| Compound | Symmetry | experimental value | Theory | Result |
|---|---|---|---|---|
| Ga3 Li1 Na2 Te6 | Fdd2 | - | DD-r²SCANH with spin-orbit coupling | Eg^dir − Eg (DD-r2SCANH) 0.00 eV |
| o-silicon diphosphide | Pnma | SiP2 (orthorhombic layered, Pnma): static permittivity = 8.1 (film, along c, Hall carrier density versus top gate voltage) | r²SCAN+rVV10 | εs 9 |
| K1 Li1 Te1 | P-6m2 | K1 Li1 Te1 (P4/nmm): volume = 30.12 Å³/atom (diffraction) | r²SCAN+rVV10 | V/N 31 Å³ per atom |
| AuI2Cl | C2/m | - | hybrid DFT (HSE06) | calculated direct gap Eg^dir 0.82 eV |
| ZrAs (zirconium monoarsenide) | P6_3/mmc | - | DFT (r2SCAN) | phonon-limited resistivity at 300 K along the most conductive direction (r2SCAN) 33.80 μΩ-cm; resistivity ratio of the least conductive to the most conductive direction at the r2SCAN level 1.69; ρph(77 K) from Ziman's formula with r2SCAN 7.56 μΩ-cm; temperature coefficient of the phonon-limited resistivity at 300 K in r2SCAN 0.358 % per K; Drude mean free time of electrons at 300 K from the r2SCAN functional 6.8 fs; ħω_p (r²SCAN) 3.93 eV |
| F1 H3 O7 Sc4 | Cm | - | DFT (r2SCAN) | calculated direct gap Eg^dir 5.21 eV |
| Cl4 I1 Nb1 | C2/c | - | r²SCAN+rVV10 | lowest optical phonon frequency -96 cm^-1; highest zone-centre vibrational frequency including the LO shift 416 cm^-1 |
| Li1 Mg1 Pd1 Si1 | F-43m | - | r²SCAN, from the optical spectrum | intraband plasma frequency 6.53 eV |
| P-copper tungsten sulfide | - | - | r²SCAN+D4, averaged at 300 K | mean hole effective mass mh* 1.23 mₑ |
| Cu1 Ge1 Zr4 | I422 | - | anisotropic Eliashberg theory in PBEsol | Tc (aniso. Eliashberg) 4.1 K |
| CsCl-type LiAg | - | - | DFT-PBEsol | ρ(300 K) for 8 nm × 8 nm wire 15.6 μΩ-cm |
| AlB2-type YB2 | P6/mmm | - | r²SCAN with the coupling to phonons | r2SCAN Sommerfeld coefficient 2.84 mJ/(mol K²) |
| H2O (water) | Cmc2_1 | - | r²SCAN, for one domain at 0 K | absolute value of the piezoelectric charge constant d33 along the c axis 11.7 pC/N |
| NaOH | Cm | - | DFT (r2SCAN) | net magnetic moment μ 0.0 Bohr magnetons per atom |
| Cd5 Cs1 Tl4 | P6mm | - | DFT (LDA) | V/N 29 Å³ per atom |
| Al8 Ba1 Sr1 | P4/mmm | - | DFT (r2SCAN) | V/N 23 Å³ per atom |
| Al5 As1 O9 | P-3 | - | the Bethe-Salpeter equation (on r²SCAN's bands) | total oscillator strength of the first bright excitonic transition 1.60 per nm³; energy of the lowest singlet exciton relative to the lowest triplet 1052.1 meV; polarization-maximized oscillator strength of the lowest bright excitonic transition 2.4 per nm³; S1 exciton binding energy (BSE) 1.259 eV; first bright exciton energy above S1 0.000 meV; energy of the first non-dark singlet exciton relative to the lowest singlet 0.000 meV |
| Bi1 F6 Ta1 | C2/m | - | r²SCAN+rVV10 | calculated density 6.58 g/cm³; energy relative to competing phases 105 meV per atom; cohesive energy (E_coh) 4.98 eV per atom |
| AgSbS2 | Fdd2 | AgSbS2 (phase not stated): band gap = 1.72 eV | hybrid DFT (HSE06) | calculated band gap 1.0 eV |
| Li2 Nb1 O6 Sb1 | C2 | - | hybrid DFT (HSE06) | calculated band gap 4.4 eV |
| C1 F2 O3 Pb2 | Cm | - | r²SCAN+rVV10 | net magnetic moment μ 0.0 Bohr magnetons per atom |
| Ba1 Pb2 S3 | Cmcm | - | r²SCAN+rVV10 | electron effective mass for density of states calculations 1.44 mₑ; smallest principal value of the conduction-band effective mass tensor 0.17 mₑ; m*e along the heaviest axis 12.13 mₑ; energy separation to the next conduction band at the CBM 0.05 eV; hole density-of-states effective mass 0.77 mₑ; smallest principal effective mass of holes 0.24 mₑ |
| B1 N1 Zr2 | Cmcm | - | r²SCAN, Reuss's bound at 300 K | BR (300 K, r2SCAN) 203 GPa |
| Heusler LiNi2Ge | Fm-3m | - | phonons alone in r²SCAN, at 300 K | electron MFP at 300 K from r²SCAN 10.0 nm |